First-principles data

InGaSe2 [Cm], sheet, 2 layers | PBE+D3(BJ) | ionization potential: 5.6 eV
t-hafnium dioxide, (100) surface, 8.8 Å thick film | DFT-LDA | ionization potential: 5.4 eV
SrFe$_2$As$_2$ (Sr-122) [I4/mmm], (101) surface, 3.8 Å thick film | DFT-LDA | ionization potential: 4.5 eV
lonsdaleite germanium, (0001) surface, film thickness: 6.6 Å, termination: H | vdW-DF-cx | ionization potential: 4.5 eV
CuPt-ordered InP$_{0.5}$As$_{0.5}$ [R3m], (11$\bar{2}$0) surface, 8.4 Å thick film | DFT-LDA | ionization potential: 5.2 eV
NaNO2 [Imm2], (100) surface, 3.5 Å film | r²SCAN | ionization potential: 6.1 eV
scheelite-type BaWO4 [I41/a], (001) surface, 6.5 Å film | GGA-PBE | ionization potential: 6.9 eV
Sb2SeTe2 [R3m], sheet, 1 layer | r2SCAN+D4 (remark: doubtful) | ionization potential: 5.6 eV
fluorite cadmium(II) fluoride, (111) surface, 15.9 Å thick film | PBE0@PBE | ionization potential: 10.4 eV [measured: CdF2 (Fm-3m): ionisation energy 11.7 eV (photoemission threshold, Ar-sputtered and annealed surface, UPS)]
ordered Mg$_{0.5}$Zn$_{0.5}$O [P3m1], (11$\bar{2}$0) surface, 4.9 Å thick film | GGA-PBE | ionization potential: 5.7 eV
Hf1 O3 Pd1 [R$\bar{3}$], (11$\bar{2}$0) surface, 11.0 Å thick film | GGA-PBE (remark: doubtful: the cells may differ in a second way, such as a distortion that only some of them made, so their differences needn't come from the stated change) | ionization potential: 5.8 eV
K4 P2 Zn1 [R$\bar{3}$m], (11$\bar{2}$0) surface, 5.7 Å thick film | GGA-PBE | ionization potential: 2.1 eV
ordered Sn$_{0.25}$Si$_{0.75}$ [Fmm2], (010) surface, film thickness: 4.8 Å, termination: H | optB88-vdW | ionization potential: 5.1 eV
Ta$_2$O$_5$ (tantalum(V) oxide) [Cmmm], (110) surface, 7.4 Å thick film | HSE06@PBE | ionization potential: 7.9 eV
MoSTe [P63mc], sheet, 1 layer | HSE06@PBE (remark: doubtful) | ionization potential: 4.6 eV
LiMgN (lithium magnesium nitride) [P4$_2$/mmc], (101) surface, 8.6 Å thick film | HSE06@PBE | ionization potential: 4.0 eV
In5P4As [R3m], (11-20) surface, 6.4 Å film | AM05 | ionization potential: 5.0 eV
Cl2 Cu2 P2 W1, 2D slab | GGA-PBE (remark: doubtful) | ionization potential: 4.5 eV
Al3PAs2 [P3m1], (11-20) surface, 6.0 Å film | GGA-PBE | ionization potential: 5.4 eV
BiSb (bismuth antimonide) [R3m], (11$\bar{2}$0) surface, 6.6 Å thick film | HSE (remark: doubtful: the step to a band edge, which was taken from another method's bands, may not hold here) | ionization potential: 4.7 eV
Ca2 Ge1 Si1 Sr2 [Pmn2$_1$], (100) surface, 9.8 Å thick film | PW91 | ionization potential: 2.9 eV
As2 Be2 Ca1 [P$\bar{3}$m1], (11$\bar{2}$0) surface, 3.9 Å thick film | GGA-PBEsol | ionization potential: 4.5 eV
Cd1 Pb1 Se1 Te1 [R3m], (11$\bar{2}$0) surface, 6.5 Å thick film | DFT-LDA | ionization potential: 5.2 eV
AgAsO2 [C2], (001) surface, 6.3 Å film | r²SCAN | ionization potential: 5.2 eV
NiSO [R3m], sheet, 1 layer | HSE (remark: doubtful) | ionization potential: 6.3 eV
tetragonal tin(II) fluoride, (001) surface, 10.2 Å thick film | HSE | ionization potential: 6.1 eV
rutile stannic oxide [P4$_2$/mnm], (100) surface, 14.5 Å thick film | GGA-PBE | ionization potential: 7.9 eV [measured: SnO2 (P42/mnm): ionisation energy 7.9 eV]
Ge1 Si2 [C2/c], (001) surface, film thickness: 9.7 Å, termination: H | AM05 | ionization potential: 4.4 eV
Mg1 Pb1 S1 Se1 [R3m], (11$\bar{2}$0) surface, 4.0 Å thick film | GGA-PBEsol | ionization potential: 5.3 eV
ordered Hf$_{0.5}$Zr$_{0.5}$Se$_2$ [C2/m], 2D slab, 4-layer | PBE+D3(BJ) | ionization potential: 5.4 eV
cubic indium(III) phosphide [F$\bar{4}$3m], (110) surface, 8.4 Å thick film | PBEsol+D3(BJ) | ionization potential: 5.3 eV [measured: ionisation energy 5.85 eV ((110) face, photoemission)]
zinc-blende HgSe [F-43m], (110) surface, 6.6 Å film | GGA-PBE | ionization potential: 5.3 eV [measured: HgSe (F-43m): ionisation energy 5.8 eV (photoelectric threshold)]